Calculated properties

Compound & Symmetry & System & Method & Remark & Volume per atom [Å³ per atom] & experiment \\
\hline
triclinic AgSb2Br12 & P-1, no. 2 & (001) biaxial strain, ε = -1.2% & r²SCAN+D3(BJ) & - & 30 & - \\
W5Mn3 & I4/mmm & - & PBEsol & doubtful & 14 & - \\
rhombohedral Pt2Cu2Al & R-3m, no. 166 & - & r²SCAN+rVV10 & - & 14 & - \\
orthorhombic MgNiGe2 & Cmcm, no. 63 & - & SOGGA & - & 16 & - \\
orthorhombic Sn2LaPt & Cmcm, no. 63 & - & r²SCAN & - & 25 & - \\
tetragonal Ti5TaSb2 & P-4m2, no. 115 & +1% uniaxial deformation along [001] & MACE-MPA-0 (machine-learned potential) & - & 18 & - \\
tetragonal Sc4CoCu3 & P4/mmm, no. 123 & (001) biaxial strain, ε = -2.4% & PBEsol & - & 16 & - \\
CsCl-type CoAl & - & - & r²SCAN & - & 11 & - \\
orthorhombic Fe13Ga3 & Amm2, no. 38 & pressure: 5 GPa & PET-OMat-S (machine-learned potential) & - & 12 & - \\
orthorhombic Fe2Ni & Immm, no. 71 & (010) biaxial strain, ε = +1% & MEAM (force field) & doubtful: it relaxed to a cell whose proportions differ from the given one's by over 8% & 12 & - \\
cubic Ag2HfSO6 & Fm-3m, no. 225 & - & r²SCAN & - & 10 & - \\
orthorhombic YIr2B2 & Fddd, no. 70 & - & MACE-MPA-0 (machine-learned potential) & doubtful: it relaxed to a cell whose proportions differ from the given one's by over 8% & 15 & volume = 14.40 Å³/atom (diffraction) \\
cubic ErAl2 & Fd-3m, no. 227 & (001) biaxial strain, ε = +1.6% & PBEsol & - & 20 & - \\
tetragonal ordered Mg0.5Zn0.5S & P-4m2, no. 115 & - & SevenNet-l3i5 (machine-learned potential) & - & 22 & - \\
triclinic Sb4Ta2O11 & P-1, no. 2 & - & SevenNet-l3i5 (machine-learned potential) & - & 15 & - \\
monoclinic Mn4OsGa & C2/m, no. 12 & - & PBEsol & doubtful & 12 & - \\
La2Hf2O5Se2 & I4/mmm & -0.75% biaxial strain in the (001) plane & r²SCAN & - & 18 & - \\
monoclinic NbAs2 & C2/m, no. 12 & initial space group C2/m & PBEsol & - & 18 & volume = 18.01 Å³/atom (295 K, diffraction) \\
rhombohedral ordered Cd0.5Zn0.5S0.5Se0.5 & R3m, no. 160 & - & PBEsol & - & 24 & - \\
rhombohedral ordered Hf0.75Ti0.25O2 & R-3m, no. 166 & - & HSE06 & - & 10 & - \\
PbZn5Te6 & P3m1 & - & r²SCAN & - & 31 & - \\
alpha′-Ga2S3 & Cc, no. 9 & - & r²SCAN & - & 22 & volume = 21.34 Å³/atom (294 K, diffraction) \\
tetragonal Cu3NbSe4 & I-42m, no. 121 & - & PBEsol & - & 21 & - \\
rhombohedral In3Al4P4As3 & R3m, no. 160 & pressure: 3 GPa & PET-MAD-S 1.6 (machine-learned potential) & - & 23 & - \\